Computed values

| compound | space group | system | functional | remark | result | expt. |
|---|---|---|---|---|---|---|
| Si3Ge2Sn | I-4m2 | - | GGA-PBEsol | - | Hill-averaged shear modulus G_H 46.76 GPa; E_Hill 115.8 GPa; single-crystal elastic constant C11 143.1 GPa; single-crystal elastic constant C12 29.32 GPa; single-crystal elastic constant C13 49.99 GPa; single-crystal elastic constant C33 120.5 GPa | - |
| BaCo2GaAs | Cmme, #67 | spins ferromagnetic | GGA-PBEsol | - | V/N 19.1 A^3/atom | - |
| Cr7Ga | I4/mmm, #139 | - | r²SCAN | doubtful | polycrystalline transverse sound velocity 4.170 km s⁻¹; Θ_D (elastic) 575.1 K | - |
| Ge2Te3 | P-31m, #162 | +1% uniaxial strain along [0001] | rev-vdW-DF2 | - | V/N 29.7 A^3/atom | - |
| MgGa2SSe3 | P1 | +1% uniaxial strain along [001] | HSE | - | V/N 25.0 A^3/atom | - |
| In6AsSb5 | Pmm2 | on the lattice of Ga6AsSb5 | HSE | - | computed energy band gap 1.09 eV | - |
| Ag5Se2Cl | C2/m, #12 | - | GGA-PBEsol | doubtful: it relaxed to a cell whose proportions differ from the given one's by over 8% | V/N 20.1 A^3/atom | - |
| Mn2Ir3Ge | P-3m1 | at 6 GPa | MS-PBEl | - | V/N 13.5 A^3/atom | - |
| calcium dihydride | P4/nmm, #129 | - | HSE | - | V/N 12.2 A^3/atom | CaH2 (Pnma): volume 12.23 Å³/atom (293 K, diffraction) |
| GeBi3O7 | C2221, #20 | - | GGA-PBEsol | - | formation energy -1.34 eV/atom | - |
| BaAl2ZrO6 | P4/mmm, #123 | - | MACE-MPA-0 (machine-learned potential) | without LO-TO splitting | highest Γ-point phonon frequency 831 1/cm | - |
| Hf4Se7Te | P3m1 | -4.5% biaxial strain in the (0001) plane, other dimensions held | r²SCAN+D3(BJ) | - | density of states within about 0.4 eV of the Fermi energy 0.152 states/eV per atom; E(ε) − E(0) 49.35 meV/atom; mean in-plane stress σ_∥ (positive = tensile) -7.266 GPa | - |
| MnRu2Co3 | C2/m, #12 | on the lattice of MnFe2Co3 | HISS | - | density of states within about 0.2 eV of the Fermi energy 0.275 states/eV per atom; degree of spin polarisation around E_F -9.45 %; highest spin magnetic moment among all atomic sites 3.535 μ_B | - |
| magnesium aluminium oxide spinel | Fd-3m, #227 | -1.5% uniaxial strain along [111] | DSH | - | computed minimum direct band gap 9.041 eV; median of the optical transition energies 16.96 eV | - |
| InGa4As3Bi2 | R3m, #160 | - | r²SCAN | - | V/N 27.5 A^3/atom | - |
| BaPbO2 | P4/mmm, #123 | on the lattice of BaCaO2 | MACE-MPA-0 (machine-learned potential) | - | Hill-averaged shear modulus G_H 41.34 GPa; E_Hill 110.5 GPa; single-crystal elastic constant C11 152.1 GPa; single-crystal elastic constant C12 103.3 GPa; single-crystal elastic constant C13 69.96 GPa; single-crystal elastic constant C33 227.1 GPa | - |
| YSb2 | P4/nmm, #129 | - | GGA-PBEsol | - | density 6.911 g/cm3; mean distance to the closest neighbouring atom 3.082 Å; cell parameter a 4.178 Å; c lattice constant 9.150 Å; mean distance between the yttrium site and the 9 closest atoms 3.181 Å | - |
| La2Cu2O5 | Pbam, #55 | -2.4% biaxial strain in the (001) plane | GGA-PBEsol | doubtful | E(ε) − E(0) 11.85 meV/atom | - |
| Ca2CrO3I | P4/nmm | - | PBEsol+DMFT | - | maximum dynamically screened moment of a d shell in the paramagnetic state 2.882 μ_B; maximum short-time (τ = 0) d-shell moment 3.031 μ_B | - |
| Y3Au2Cd3 | P-62m, #189 | - | PET-OMat-S (machine-learned potential) | without LO-TO splitting | highest Γ-point phonon frequency 162 1/cm | - |
| HfPtS3Te | P3m1, #156 | +4.5% uniaxial strain along [0001] | TPSS | - | electron band mass 0.64 m₀ | - |
| Au4AgCuAl2 | R-3m | - | EAM (force field) | - | wavenumber of the lowest-lying optical phonon at the Brillouin zone centre (negative if imaginary) 43.37 1/cm | - |
| D019 MoCo3 | P63/mmc, #194 | +1% biaxial strain in the (0001) plane | GGA-PBEsol | - | net magnetic moment μ 0.19 μB per atom | - |
| InSbTe3 | P3m1 | - | DFT-LDA | doubtful: it includes the strain energy of another functional's geometry | formation energy -0.16 eV/atom | - |
| V2NbB4 | Immm, #71 | on the lattice of Zr2NbB4 | MS-B86bl | - | density of states within about 0.2 eV of the Fermi energy 0.516 states/eV per atom | - |
| SnTe2 | R-3m | - | r²SCAN | - | density of states within about 0.2 eV of the Fermi energy 0.528 states/eV per atom; average Fermi velocity 5.001 10⁵ m/s | - |
| CeMnNiGe2 | I-4m2, #119 | - | DFT-LDA | - | highest spin magnetic moment among all atomic sites 2.569 μ_B | - |
| MoMnFeAl | F-43m, #216 | - | GGA-PBEsol | - | formation energy -0.25 eV/atom | - |
| InGe3O6H3 | R3m, #160 | - | r²SCAN | doubtful | directionally averaged hole effective mass (harmonic mean) 1.901 m₀ | - |
| Co5AlCu | I4mm, #107 | - | GGA-PBEsol | - | cell parameter a 2.557 Å; c lattice constant 23.25 Å; density 8.417 g/cm3; mean distance to the closest neighbouring atom 2.426 Å; shortest center-to-vertex distance in the Al coordination polyhedron 2.460 Å; maximum first-shell Al–neighbour separation r_max 2.557 Å | - |
| TiMoNbO6 | P-31c, #163 | - | TASK | not the ground state | highest spin magnetic moment among all atomic sites 2.524 μ_B | - |
| magnesium gallium sulfide | R3m, #160 | - | GGA-PBEsol | doubtful | directionally averaged hole effective mass (harmonic mean) 0.821 m₀ | - |